{"compound": "PbTiO₃ (lead titanate)", "space_group": "R32", "method": "GW (G0W0 from PBEsol)", "computed minimum vertical band gap [eV]": 1.404}
{"compound": "H₂O₆Sb₂Zr", "space_group": "P3̄m1", "method": "DFT-HSE06", "computed minimum vertical band gap [eV]": 4.979}
{"compound": "BaMg₂P₂", "space_group": "P3̄m1", "method": "HSE06@PBE", "computed minimum vertical band gap [eV]": 2.528}
{"compound": "sulvanite Cu₃S₄V", "method": "DFT-HSE06", "computed minimum vertical band gap [eV]": 2.472}
{"compound": "ε-FeSi", "space_group": "P213", "system": "-2% biaxial strain in the (111) plane", "method": "PBE0", "computed minimum vertical band gap [eV]": 2.235, "experiment": "unstrained FeSi (cubic FeSi (B20), P213): smallest direct gap = 0.07 eV (single crystal, 7 K, spectroscopic ellipsometry)"}
{"compound": "Ge2N2O", "space_group": "Cmc21", "system": "+2% biaxial strain in the (100) plane", "method": "DFT-PBE", "computed minimum vertical band gap [eV]": 2.473}
{"compound": "gamma-GaSe", "space_group": "R3m", "system": "+1.5% biaxial strain in the (0001) plane", "method": "GW (G0W0 from PBE)", "computed minimum vertical band gap [eV]": 1.288, "experiment": "unstrained GaSe (R3m): band gap = 2.1 eV (Photoluminescence)"}
{"compound": "ordered YTa₀.₅Nb₀.₅O₄", "space_group": "Pnc2", "method": "DFT-PBE", "computed minimum vertical band gap [eV]": 3.157}
{"compound": "C₃Si₂Ti", "space_group": "I4̄m2", "system": "+1% biaxial strain in the (001) plane", "method": "HSEsol", "computed minimum vertical band gap [eV]": 1.652}
{"compound": "AlInO₆Zn₃", "space_group": "R3m", "system": "-1% biaxial strain in the (0001) plane", "method": "DFT-PBEsol", "computed minimum vertical band gap [eV]": 1.326}
{"compound": "ordered Sc₀.₇₅Al₀.₂₅N", "space_group": "Cmmm", "system": "+2% uniaxial strain along [001]", "method": "DFT-HSE06", "computed minimum vertical band gap [eV]": 1.203}
{"compound": "delafossite CuGaO2", "space_group": "R-3m", "method": "r2SCAN+D3(BJ)", "computed minimum vertical band gap [eV]": 2.146, "experiment": "CuGaO2 (Pna21): band gap = 1.47 eV (powder, diffuse reflectance absorption edge)"}